Simulation summary

According to BLYP, cubic Cs2AgBiBr6 (#225) has an average volume per atom of 41 A^3/atom.

According to HSE, D022 NbAl3 (#139) has an average volume per atom of 16 A^3/atom.

According to GGA-PBE, monoclinic CuO (#15) has an average volume per atom of 11 A^3/atom. Experiment gives CuO (C2/c) a volume of 10.11 Å³/atom (diffraction).

According to GGA-PBE, USi2 (I41/amd) has an average volume per atom of 18 A^3/atom. Experiment gives it a volume of 18.14 Å³/atom (diffraction).

At the GGA-PBEsol level, La4FeSb2Se10 (Pbcm) shows an average volume per atom of 24 A^3/atom. When it is measured, the volume is 25.19 Å³/atom (293 K, diffraction).

At the MACE-MPA-0 (a learned potential that was trained on PBE), at its own relaxed structure and not DFT's level, tetragonal LuAu2 (#139) shows an average volume per atom of 20 A^3/atom.

At the MS2 level, chalcopyrite ZnSnP2 (I-42d) shows an average volume per atom of 23 A^3/atom.

At the optB86b-vdW level, tetragonal BaCuTeF (#129) shows an average volume per atom of 23 A^3/atom.

According to GGA-PBE, cubic BAs (#216) has an average volume per atom of 14 A^3/atom. In experiments on it, the volume is 13.63 Å³/atom (diffraction).

According to HSE06+D3, hexagonal Sc5Si3 (#193) has an average volume per atom of 19 A^3/atom.

According to vdW-DF3-opt2, monoclinic Cs2CO3 (#14) has an average volume per atom of 20 A^3/atom. As measured, Cs2CO3 (P21/c) has a volume of 21.21 Å³/atom (diffraction).

According to r2SCAN+D4, Fe2SiO4 (Pnma) has an average volume per atom of 11 A^3/atom. When it is measured, the volume is 10.91 Å³/atom (77 K, diffraction).

According to vdW-DF-cx, α-TeO2 has an average volume per atom of 14 A^3/atom. Experiment gives it a volume of 14.70 Å³/atom (diffraction).

At the AM05 level, monoclinic Rb4Ge(P2S6)2 (#15) shows an average volume per atom of 30 A^3/atom. When Rb4Ge(P2S6)2 (C2/c) is measured, the volume is 27.35 Å³/atom (293 K, diffraction).

At the revTPSS level, chalcopyrite CuGaTe2 (#122) shows an average volume per atom of 27 A^3/atom.

At the B3LYP level, CrB-type YSi shows an average volume per atom of 22 A^3/atom.